First-principles data

hybrid DFT (HSE06) gives ferroelectric perovskite TiCdO3 (Pna2_1, No. 33) a calculated least direct gap of 3.98 eV. In the lab, TiCdO3 (Pnma) shows a band gap of 2.8 eV (powder, diffuse reflectance).